Calculations on SrMg₂TeO₆ in R3̄ (at 2.5 GPa) with LDA yield a calculated band gap of 3.23 eV.
Calculations on NbAu₅ in Cmmm with r2SCAN+D3(BJ) yield a calculated band gap of 0.00 eV.
Calculations on Rb₂PdS₂ in Immm (on the lattice of K2PdS2) with r2SCAN yield a calculated band gap of 1.36 eV.
With r2SCAN, we obtain for gallium(III) sulfide in I4₁md a calculated band gap of 3.10 eV. As measured, Ga2S3 (Cc) has a band gap of 3.2 eV.
Calculations on ScAgCd2 in Fm-3m (+1.6% biaxial strain in the (111) plane, other dimensions held) with HSE06 yield a calculated band gap of 0.00 eV.
Calculations on AgZnF3 in Pm-3m (on the lattice of KZnF3) with DD-RSH-CAM yield a calculated band gap of 7.09 eV.
Calculations on 4H-tin disulfide (+2% biaxial strain in the (0001) plane, other dimensions held) with DD-r2SCANH yield a calculated band gap of 2.24 eV. Measurements on unstrained SnS2 (4-layer polytype, P63mc) find a band gap of 2.22 eV (optical absorption).
With r2SCAN+rVV10, we obtain for CoPt3 in Pm-3m (-1.5% biaxial strain in the (001) plane) a calculated band gap of 0.00 eV.
With B1WC, we obtain for wurtz-stannite Ag₂CdSiS₄ a calculated band gap of 2.13 eV. Experiment gives it a band gap of 2.56 eV (powder, diffuse reflectance).
With r2SCAN+SOC, we obtain for alpha-tungsten diphosphide (+3% biaxial strain in the (100) plane) a calculated band gap of 0.00 eV. Experiment gives unstrained WP2 (Cmc21) a band gap of 0 eV (a metal, no gap).
With HSE06, we obtain for ReB3 in R-3m a calculated band gap of 0.00 eV.
With HSE06, we obtain for YAu₅As in P4/mmm (on the lattice of YPt5As) a calculated band gap of 0.00 eV.
Calculations on Rb₂CdF₂I₂ in I4/mmm (-0.5% biaxial strain in the (001) plane) with CAM-B3LYP yield a calculated band gap of 6.42 eV.
Calculations on Mg₃AsCl₃ in Pm3̄m with r2SCAN+D3(BJ) yield a calculated band gap of 2.88 eV.
Calculations on D019 Fe3Ga in P63/mmc (-0.8% biaxial strain in the (10-10) plane) with HSE06 yield a calculated band gap of 0.00 eV.
Calculations on Co₂NiGe₂ in R3m (at 8 GPa) with HSE12 yield a calculated band gap of 0.00 eV.
With DD-RSH-CAM+SOC, we obtain for Zn₂PCl₂ in C2/m a calculated band gap of 3.69 eV.
Calculations on Te2Se in R3m with HSE06+D3(BJ) yield a calculated band gap of 0.76 eV.
Calculations on InAlBP3 in Cm (+1.2% uniaxial strain along [010]) with HSE06 yield a calculated band gap of 1.29 eV.
Calculations on ScGaAl₂N₄ in Pm (at 8 GPa) with HSE06 yield a calculated band gap of 4.57 eV.
Calculations on ZrNiAgAl in P6̄m2 with PBEsol yield a calculated band gap of 0.00 eV.
With WC, we obtain for TlSbF4 in C2 (on the lattice of TlAsF4) a calculated band gap of 3.74 eV.
Calculations on MgZnSn2As4 in I-4 with WC (remark: doubtful: the gap is so narrow that the bands may be crossed or inverted) yield a calculated band gap of 0.12 eV.
Calculations on HfPdSi in P6̄2m with r2SCAN yield a calculated band gap of 0.00 eV.